Simulation summary

crystal; symmetry; system; experiment; functional; remark; result
Cl6 Fr2 K1 Sc1; Fm-3m; -; -; HSE06; -; "calculated density 3.653 g/cm^3; mean nearest-neighbour (NN) spacing 2.833 Å; lattice parameter a 11.05 Å; ⟨d⟩ from the Sc site to its 6 NNs 2.494 Å"
Bi2 Cl1 La1 O4; P4/mmm; -; a = 3.955, c = 9.127 Å (X-ray and neutron powder diffraction); PBEsol; -; "calculated density 7.819 g/cm^3; mean nearest-neighbour (NN) spacing 2.414 Å; lattice parameter a 3.934 Å; lattice constant c 9.006 Å; ⟨d⟩ from the La site to its 8 NNs 2.476 Å"
L12-ordered AgCu3; -; -; -; PBEsol; -; "calculated density 9.671 g/cm^3; mean nearest-neighbour (NN) spacing 2.627 Å; lattice parameter a 3.715 Å; ⟨d⟩ from the Ag site to its 12 NNs 2.627 Å"
Ca4 S1 Se3; R-3m; -; -; r2SCAN; -; "calculated density 3.500 g/cm^3; mean nearest-neighbour (NN) spacing 2.934 Å; lattice parameter a 4.160 Å; lattice constant c 40.78 Å; ⟨d⟩ from the Ca site to its 6 NNs 2.942 Å"
InAlSe2; I-42d; -; -; HSE06; -; "calculated density 4.420 g/cm^3; mean nearest-neighbour (NN) spacing 2.607 Å; lattice parameter a 7.227 Å; lattice constant c 8.624 Å; ⟨d⟩ from the Se site to its 2 NNs 2.395 Å"
Co1 Ni2 Pt1 W2; P4mm; -; -; PBEsol; -; "calculated density 15.88 g/cm^3; mean nearest-neighbour (NN) spacing 2.602 Å; lattice parameter a 2.656 Å; lattice constant c 10.95 Å; ⟨d⟩ from the W site to its 12 NNs 2.628 Å"
Mo3 S8 V1; Imm2; -; -; r²SCAN+rVV10; -; "calculated density 4.630 g/cm^3; mean nearest-neighbour (NN) spacing 2.380 Å; lattice parameter a 3.175 Å; lattice parameter b 24.42 Å; lattice constant c 5.507 Å; ⟨d⟩ from the S site to its 3 NNs 2.387 Å"
Cu2 O3 Zn1; Cmmm; -; -; r2SCAN; -; "calculated density 6.458 g/cm^3; mean nearest-neighbour (NN) spacing 1.931 Å; lattice parameter a 3.898 Å; lattice parameter b 10.90 Å; lattice constant c 2.911 Å; ⟨d⟩ from the Zn site to its 8 NNs 2.329 Å"
Ge1 Ni3 Ru1 Si1; P-6m2; -; -; r2SCAN; -; "calculated density 8.758 g/cm^3; mean nearest-neighbour (NN) spacing 2.359 Å; lattice parameter a 4.057 Å; lattice constant c 5.025 Å; ⟨d⟩ from the Ru site to its 11 NNs 2.561 Å"
Ba2 Cd2 O1 Sb2; I4/mmm; -; -; r2SCAN; -; "calculated density 6.178 g/cm^3; mean nearest-neighbour (NN) spacing 2.708 Å; lattice parameter a 4.897 Å; lattice constant c 17.02 Å; ⟨d⟩ from the Cd site to its 2 NNs 2.448 Å"
Mo1 Se3 Te1 V1; Cm; -; -; r²SCAN+D3(BJ); -; "calculated density 6.677 g/cm^3; mean nearest-neighbour (NN) spacing 2.520 Å; lattice parameter a 13.62 Å; lattice parameter b 3.336 Å; lattice constant c 6.123 Å; conventional-cell β 113.9 degrees"
Ag1 Ni4; I4/m; -; -; r2SCAN; -; "calculated density 9.571 g/cm^3; mean nearest-neighbour (NN) spacing 2.458 Å; lattice parameter a 5.756 Å; lattice constant c 3.589 Å; ⟨d⟩ from the Ni site to its 12 NNs 2.557 Å"
As2Sb2Se3Te3; P2/m; -; -; r²SCAN+D3(BJ); -; "calculated density 5.940 g/cm^3; mean nearest-neighbour (NN) spacing 2.728 Å; lattice parameter a 6.980 Å; lattice parameter b 4.040 Å; lattice constant c 10.19 Å; conventional-cell β 99.80 degrees"
Ca1 N2 Ti1; P3m1; -; -; r2SCAN; -; "calculated density 3.795 g/cm^3; mean nearest-neighbour (NN) spacing 2.141 Å; lattice parameter a 3.171 Å; lattice constant c 5.825 Å; ⟨d⟩ from the Ca site to its 4 NNs 2.282 Å"
Br1 Cl1 F1 H3 Pb1; Pnma; at 4 GPa; -; r²SCAN+D3(BJ); -; "calculated density 5.205 g/cm^3; mean nearest-neighbour (NN) spacing 1.914 Å; shortest bond length from H to its first coordination sphere 1.727 Å; distance from hydrogen to the furthest atom in its first coordination sphere 1.729 Å; ΔV/V_0 -25.27 %"
Pb2Mn2STe3; C2/m; -; -; r2SCAN; not the ground state; "calculated density 7.033 g/cm^3; mean nearest-neighbour (NN) spacing 2.914 Å; lattice parameter a 14.14 Å; lattice parameter b 4.273 Å; lattice constant c 7.491 Å; conventional-cell β 101.6 degrees"
Hf2 O8 Ti1 V1; C222; -; -; r2SCAN; -; "calculated density 6.472 g/cm^3; mean nearest-neighbour (NN) spacing 1.960 Å; lattice parameter a 5.471 Å; lattice parameter b 10.00 Å; lattice constant c 5.474 Å; ⟨d⟩ from the V site to its 6 NNs 1.949 Å"
Cu1 In1 O1 Te1; P4/nmm; -; -; r2SCAN; -; "calculated density 7.275 g/cm^3; mean nearest-neighbour (NN) spacing 2.414 Å; lattice parameter a 3.919 Å; lattice constant c 9.570 Å; ⟨d⟩ from the In site to its 4 NNs 2.203 Å"
Cr1 Cu1 In2 S4; Amm2; -; -; PBEsol; -; "calculated density 4.487 g/cm^3; mean nearest-neighbour (NN) spacing 2.372 Å; lattice parameter a 3.965 Å; lattice parameter b 7.986 Å; lattice constant c 11.07 Å; ⟨d⟩ from the Cr site to its 4 NNs 2.386 Å"
Ca1 Ir1 Se6 Sr2; P21/c; -; -; r2SCAN; -; "calculated density 5.457 g/cm^3; mean nearest-neighbour (NN) spacing 2.645 Å; lattice parameter a 7.705 Å; lattice parameter b 7.710 Å; lattice constant c 11.08 Å; conventional-cell β 125.5 degrees"
Mo4 Se8 Te2 Ti1; P3m1; -; -; r²SCAN+rVV10; -; "calculated density 6.703 g/cm^3; mean nearest-neighbour (NN) spacing 2.571 Å; lattice parameter a 3.407 Å; lattice constant c 32.49 Å; ⟨d⟩ from the Mo site to its 6 NNs 2.601 Å"
Mo1 Ni6 Ti8 W1; I4/mmm; -; -; r2SCAN; -; "calculated density 7.516 g/cm^3; mean nearest-neighbour (NN) spacing 2.615 Å; lattice parameter a 4.402 Å; lattice constant c 23.15 Å; ⟨d⟩ from the Ni site to its 14 NNs 2.792 Å"
Cd1 Mg2 S4 Zn1; P3m1; P3m1-type order, 30% pairs of dissimilar atoms; -; HSE06; -; "calculated density 3.249 g/cm^3; mean nearest-neighbour (NN) spacing 2.424 Å; lattice parameter a 4.003 Å; lattice constant c 26.12 Å"
Ag5 Sr1 Y4; P4/mmm; -; -; PBEsol; -; "calculated density 6.822 g/cm^3; mean nearest-neighbour (NN) spacing 3.102 Å; lattice parameter a 3.604 Å; lattice constant c 18.42 Å; ⟨d⟩ from the Y site to its 14 NNs 3.319 Å"
Ba3 Ce4 O9; R3; -; -; PBEsol; -; "calculated density 6.394 g/cm^3; mean nearest-neighbour (NN) spacing 2.358 Å; lattice parameter a 6.214 Å; lattice constant c 26.01 Å; mean distance between the Ce site and its first-shell neighbors 2.324 Å"
Cd4 Se2 Sn3 Te5; R3m; -; -; PBEsol; -; "calculated density 6.964 g/cm^3; mean nearest-neighbour (NN) spacing 2.979 Å; lattice parameter a 4.258 Å; lattice constant c 72.99 Å; ⟨d⟩ from the Cd site to its 6 NNs 2.961 Å"
Cr2 Mo1 N4 V1; P3m1; P3m1-type order, 4% pairs of dissimilar atoms; -; r2SCAN; -; "calculated density 7.337 g/cm^3; mean nearest-neighbour (NN) spacing 2.055 Å; lattice parameter a 2.761 Å; lattice constant c 21.04 Å"
Se1 Sn2 Te1; P4/mmm; -; -; r2SCAN; -; "calculated density 6.160 g/cm^3; mean nearest-neighbour (NN) spacing 3.104 Å; lattice parameter a 4.389 Å; lattice constant c 6.213 Å; ⟨d⟩ from the Sn site to its 6 NNs 3.105 Å"
Pb4 S2 Sn1 Te3; I4mm; -; -; r2SCAN; -; "calculated density 7.325 g/cm^3; mean nearest-neighbour (NN) spacing 2.966 Å; lattice parameter a 4.470 Å; lattice constant c 31.65 Å; mean distance between the Pb site and its first-shell neighbors 3.158 Å"
Ba4 Bi1 O8 Y1; Cmmm; -; -; HSE06; -; "calculated density 6.568 g/cm^3; mean nearest-neighbour (NN) spacing 2.251 Å; lattice parameter a 6.042 Å; lattice parameter b 13.46 Å; lattice constant c 6.064 Å; ⟨d⟩ from the Bi site to its 6 NNs 2.087 Å"
H1 Sb1 Te2; C2/m; -; -; r²SCAN+D3(BJ); -; "calculated density 5.501 g/cm^3; mean nearest-neighbour (NN) spacing 2.224 Å; lattice parameter a 16.14 Å; lattice parameter b 4.336 Å; lattice constant c 6.610 Å; conventional-cell β 99.38 degrees"
Ag1 Sc2; I4/mmm; -; -; r2SCAN; -; "calculated density 4.983 g/cm^3; mean nearest-neighbour (NN) spacing 2.959 Å; lattice parameter a 3.316 Å; lattice constant c 11.99 Å; ⟨d⟩ from the Sc site to its 12 NNs 3.206 Å"